{"compound": "WSeTe", "space_group": "Pm", "system": "two-dimensional crystal, 1 layer", "method": "DFT (LDA)", "ΔHf [eV per atom]": -0.18}
{"compound": "TaMoSe4", "system": "arsenic incorporated on the selenium sublattice (next to 1 Mo and 2 Ta) in a sheet, 1 in 24", "method": "DFT-r2SCAN", "electronic DOS in a window of about ±0.4 eV centered on the Fermi energy [states/eV per atom]": 0.459}
{"compound": "Ba2AgSb", "space_group": "Fm-3m", "system": "(110) slab, 8.7 Å film", "method": "DFT-PBE", "remark": "doubtful: the gap is so narrow that the bands may be crossed or inverted", "computed E_gap [eV]": 0.05}
{"compound": "NaPd3", "space_group": "I4/mmm", "system": "(100) surface, 3.9 Å film", "method": "DFT-PBEsol", "average distance from each atom to its closest neighbor [angstrom]": 2.628, "distance between the top and bottom atomic planes of the slab [angstrom]": 3.674, "min. internuclear distance [angstrom]": 2.534}
{"compound": "FeB", "system": "film with its surfaces parallel to the (001) planes, about 7 Å thick", "method": "DFT-PBEsol", "WF [eV]": 5.10}
{"compound": "HfReSi", "space_group": "P-62m", "system": "(10-10) slab, 12.0 Å film", "method": "DFT-PBEsol", "WF [eV]": 4.30}
{"compound": "orthorhombic MgSiN2", "space_group": "Pna2_1", "system": "(010) slab, 12.9 Å film", "method": "DFT-r2SCAN", "average distance from each atom to its closest neighbor [angstrom]": 1.795, "distance between the top and bottom atomic planes of the slab [angstrom]": 11.65, "min. internuclear distance [angstrom]": 1.634}
{"compound": "Sn3S2Se3Te", "system": "chlorine incorporated on the selenium sublattice (site 2 of 3) in a sheet, 1 in 9", "method": "DFT-PBE", "remark": "doubtful", "WF [eV]": 5.26}
{"compound": "HfSiC2", "space_group": "P3m1", "system": "(11-20) slab, 8.2 Å film", "method": "HSE06@PBE", "computed E_gap [eV]": 1.14}
{"compound": "Ni3Pd5Ag2Cu2In4", "space_group": "Cm", "method": "AM05", "electronic DOS in a window of about ±0.4 eV centered on the Fermi energy [states/eV per atom]": 0.484}
{"compound": "ZnTlGaO4", "space_group": "R3m", "system": "(11-20) slab, 5.1 Å film", "method": "PBE+D3(BJ)", "computed lowest direct bandgap [eV]": 0.734}
{"compound": "CsCl-type LiAg", "space_group": "Pm-3m", "system": "(110) surface, 8.9 Å film", "method": "PW91", "electronic DOS in a window of about ±0.2 eV centered on the Fermi energy [states/eV per atom]": 0.308}
{"compound": "PtGe", "system": "film with its surfaces parallel to the (010) planes, about 7 Å thick, with Co for the outermost Pt", "method": "DFT-PBE", "WF [eV]": 4.42}
{"compound": "orthorhombic tridymite (SiO2)", "space_group": "C222_1", "system": "(110) slab, 13.1 Å film", "lab value": "SiO2 (amorphous): electron affinity 0.9 eV (300 K, approximate)", "method": "WC", "electron affinity (EA) [eV]": 4.53}
{"compound": "Ge2Si", "space_group": "P3m1", "method": "GFN1-xTB (tight binding)", "computed largest gap near EF [eV]": 0.312, "computed energy gap between occupied and unoccupied states [eV]": 0.312}
{"compound": "2H-WSSe", "system": "two-dimensional crystal, 1 layer", "method": "rSCAN", "remark": "doubtful", "ionization energy [eV]": 5.29}
{"compound": "ordered Hf0.5Ti0.5N", "space_group": "P4/mmm", "system": "oxygen incorporated on the nitrogen sublattice (next to 2 Hf and 4 Ti), 1 in 16", "method": "DFT-PBEsol", "electronic DOS in a window of about ±0.4 eV centered on the Fermi energy [states/eV per atom]": 0.375}
{"compound": "Li3BS3", "space_group": "Pnma", "system": "silicon incorporated on the boron sublattice, 1 in 4", "method": "DFT-PBEsol", "computed largest gap near EF [eV]": 1.027, "computed energy gap between occupied and unoccupied states [eV]": 0.819}
{"compound": "Ir4Pd4Ge3Si5", "space_group": "Pm", "method": "DFT-PBEsol", "average bond length from Pd to its 10 closest atoms [angstrom]": 2.680}
{"compound": "rock-salt NbC", "space_group": "Fm-3m", "lab value": "bulk modulus 311 GPa (NaCl type)", "method": "MACE-MPA-0 (machine-learned potential)", "B0 [GPa]": 335}
{"compound": "cubic BaZrO3", "method": "PET-OMAD-S (machine-learned potential)", "B0 [GPa]": 153}
{"compound": "ordered W0.5Mo0.5N", "space_group": "Cm", "method": "DFT-PBE", "electronic DOS in a window of about ±0.4 eV centered on the Fermi energy [states/eV per atom]": 0.457}
{"compound": "ordered GeS0.5Se0.5", "space_group": "P2_1/m", "method": "DFT-PBE", "conduction-band effective mass [mₑ]": 0.26}
{"compound": "Y2ScAlN4", "space_group": "R-3m", "system": "neutral aluminum-on-scandium antisite, 32-atom cell, from the pure elements", "method": "TPSS", "remark": "doubtful: it includes the strain energy of another functional's geometry", "ΔEf [eV]": 2.21}
{"compound": "Mg2Sn2As3", "space_group": "R3m", "method": "PET-OMAD-S (machine-learned potential)", "C44 [GPa]": 15.42}
{"compound": "ordered Al0.5Ga0.5N", "space_group": "P3m1", "system": "silicon incorporated on the gallium sublattice, 1 in 9", "method": "DFT-r2SCAN", "length of lattice vector a [angstrom]": 3.145, "lattice constant c [angstrom]": 5.097, "average distance from the dopant site to its 4 nearest neighbors [angstrom]": 1.773, "ΔV/V (per-atom volumes) [%]": -0.025}
{"compound": "3R-MoS2", "method": "DFT (LDA)", "computed E_gap [eV]": 0.73}
{"compound": "HfSiO4", "space_group": "P-421m", "system": "(100) surface, 4.5 Å film", "method": "DFT-PBE", "ionization energy [eV]": 8.11}
{"compound": "B2NP", "space_group": "R3m", "system": "(11-20) slab, 7.2 Å film", "method": "DFT-PBEsol", "surface energy γ [J m-2]": 0.72}
{"compound": "ZrSn2S6", "space_group": "C2/m", "method": "rev-vdW-DF2", "ΔHf [eV per atom]": -0.87}
{"compound": "ordered Ge0.25Si0.75O2", "space_group": "Cmmm", "system": "nitrogen incorporated on the oxygen sublattice (site 1 of 3), 1 in 16", "method": "DFT-PBEsol", "net spin magnetization integrated over the cell [μB]": 1, "maximum site-projected spin moment [μB]": 0.544}
{"compound": "LaMn2Ge2", "space_group": "I4/mmm", "lab value": "net moment 0.624 μB/atom (roughly, the net moment of a noncollinear order, at 10 K, by SQUID magnetometry, on a single crystal)", "method": "DFT-PBEsol", "net magnetization [μ_B/atom]": 0.74}